{"compound": "ordered Ge0.5Si2.5N4", "space_group": "Pm, monoclinic", "system": "-1.5% biaxial strain in the (001) plane", "method": "DFT-PBE", "longest distance from Si to its first shell of neighbours [Å]": 1.764, "strain normal to the (001) plane [%]": 1.072}
{"compound": "FeSi-type ruthenium monosilicide", "space_group": "P213, cubic", "method": "MACE-MPA-0 (machine-learned potential)", "volume [Å³/atom]": 13}
{"compound": "zincblende zinc telluride", "system": "-4.5% uniaxial strain along [110]", "method": "DFT-r2SCAN", "energy relative to the unstrained cell [meV/atom]": 13.36, "uniaxial stress, positive in tension [GPa]": -3.401}
{"compound": "A15 GeTa3", "method": "DFT-PBE", "volume [Å³/atom]": 17}
{"compound": "YAlZrO5", "space_group": "Amm2", "system": "at 6 GPa", "method": "DFT-PBEsol", "hole mass (harmonic mean over directions) [m_e]": 1.850}
{"compound": "AgMo3", "space_group": "P2/m, monoclinic", "system": "-1.5% uniaxial strain along [100]", "method": "DFT-PBE", "density of states within about 0.2 eV of the Fermi level [states/eV per atom]": 0.707}
{"compound": "ordered Cd0.75Zn0.25S", "space_group": "P3m1, trigonal", "system": "-1.2% biaxial strain in the (0001) plane", "method": "DFT-PBE", "electron effective mass [m_e]": 0.13}
{"compound": "CoGe4Ni", "space_group": "R-3m, rhombohedral", "method": "PW91", "density of states within about 0.2 eV of the Fermi level [states/eV per atom]": 0.337}
{"compound": "ordered CdSe0.375Te0.625", "space_group": "Pm, monoclinic", "system": "-3.6% uniaxial strain along [010]", "method": "DFT-PBE", "volume [Å³/atom]": 34}
{"compound": "Bi2HfSb4Sr", "space_group": "P4/mmm, tetragonal", "method": "LDA (VWN)", "remark": "doubtful: the k-mesh, or the interpolation on it, may be too coarse", "density of states at the Fermi level [states/eV per atom]": 0.716}
{"compound": "Hg4InSr2Tl", "space_group": "R-3m, rhombohedral", "system": "-1.2% uniaxial strain along [0001]", "method": "DFT-PBEsol", "mean transverse strain [%]": 0.437}
{"compound": "SnSi5", "space_group": "Cmc21", "method": "DFT (LDA)", "computed band gap [eV]": 0.3}
{"compound": "AsBiS6SnTl2", "space_group": "P3, trigonal", "method": "MACE-MPA-0 (machine-learned potential)", "elastic constant C44 [GPa]": 6.58, "Poisson's ratio (Hill average)": 0.312, "longitudinal speed of sound in a polycrystal [km/s]": 2.619, "transverse speed of sound in a polycrystal [km/s]": 1.370, "elastic Debye temperature [K]": 150.4}
{"compound": "27R-silicon carbide", "method": "vdW-DF-C09", "remark": "doubtful: it includes the strain energy of another functional's geometry", "formation energy [eV/atom]": -0.3, "expt.": "SiC (β, cubic, F-43m): formation enthalpy = -65.3 kJ/mol (298 K)"}
{"compound": "Ge2HfSi2Ti", "space_group": "C2, monoclinic", "system": "-1.6% uniaxial strain along [001]", "method": "DFT-PBE", "computed band gap [eV]": 0.0}
{"compound": "AlNi2Se2", "space_group": "I4/mmm, tetragonal", "system": "on the lattice of Ni2TlSe2", "method": "DFT-PBE", "resistivity times mean free path, ρλ (along c) [10⁻¹⁶ Ω m²]": 20.86}
{"compound": "tricadmium silicate (Cd3SiO5)", "space_group": "P4/nmm, tetragonal", "method": "MACE-MPA-0+D3(BJ) (machine-learned potential)", "volume [Å³/atom]": 13}
{"compound": "O9Ru2SnSr3", "space_group": "P4/mmm, tetragonal", "system": "-2% biaxial strain in the (110) plane", "method": "MACE-MPA-0 (machine-learned potential)", "energy relative to the unstrained cell [meV/atom]": 8.821, "mean in-plane stress, positive in tension [GPa]": -5.544}
{"compound": "orthorhombic perovskite barium titanate", "system": "+3% uniaxial strain along [100]", "method": "DFT (LDA)", "computed band gap [eV]": 2.1, "expt.": "unstrained BaTiO3 (P4mm): band gap = 3.05 eV (approximate value)"}
{"compound": "LaOS", "space_group": "Cmce, orthorhombic", "system": "-0.75% uniaxial strain along [100]", "method": "DFT-PBEsol", "longest distance from La to its first shell of neighbours [Å]": 2.402, "mean transverse strain [%]": 0.194}
{"compound": "KNa2PS4", "space_group": "I-42m", "system": "on the lattice of KAg2PS4", "method": "HSE06@PBE", "computed band gap [eV]": 3.8}
{"compound": "Cd5HgSe8Zn2", "space_group": "P3m1, trigonal", "method": "SevenNet-l3i5+D3(BJ) (machine-learned potential)", "elastic constant C44 [GPa]": 10.65}
{"compound": "Li2NbO6Sb", "space_group": "R-3, rhombohedral", "system": "-2% uniaxial strain along [11-20]", "method": "DFT-PBE", "remark": "doubtful", "electron effective mass [m_e]": 0.70}
{"compound": "perovskite potassium zinc fluoride", "space_group": "Pm-3m, cubic", "system": "+1% uniaxial strain along [001]", "method": "DFT-PBEsol", "static dielectric constant": 10, "expt.": "unstrained KZnF3 (Pm-3m): static permittivity = 8.6 (single crystal, infrared reflectivity at room temperature)"}
{"compound": "ordered ZnS0.5Se0.5", "space_group": "P3m1, trigonal", "system": "+1% biaxial strain in the (0001) plane", "method": "DFT-r2SCAN", "remark": "without LO-TO splitting", "highest zone-center phonon [cm-1]": 299}
{"compound": "BiSbTe3", "space_group": "P21/m, monoclinic", "method": "PET-OMAD-S+D3(BJ) (machine-learned potential)", "formation energy [eV/atom]": -0.2}
{"compound": "BaBrI", "space_group": "F-43m, cubic", "system": "at 4 GPa", "method": "PBE0", "computed band gap [eV]": 5.7, "expt.": "BaBrI (Pnma) at ambient pressure: optical gap = 5.3 eV (78 K)"}
{"compound": "MoReSe4", "system": "sheet, +2.25% uniaxial strain along a shortest lattice vector", "method": "optB88-vdW", "computed band gap [eV]": 0.0}
{"compound": "Ni2O7Si2Tl2", "space_group": "Ama2, orthorhombic", "method": "PBE+U", "formation energy [eV/atom]": -2.0}
{"compound": "anatase-type zirconia", "system": "-1.5% uniaxial strain along [001]", "method": "HSE06@PBE", "computed band gap [eV]": 5.8, "expt.": "unstrained ZrO2 (phase not stated): band gap = 5.8 eV"}
{"compound": "Si2SrTi2", "space_group": "P-3m1, trigonal", "method": "optB86b-vdW", "formation energy [eV/atom]": -0.2}
{"compound": "AlGaIn2S6", "space_group": "P-6m2, hexagonal", "method": "PBEsol+D3(BJ)-ATM", "lowest optical phonon at the zone centre (negative if imaginary) [cm⁻¹]": -118.9}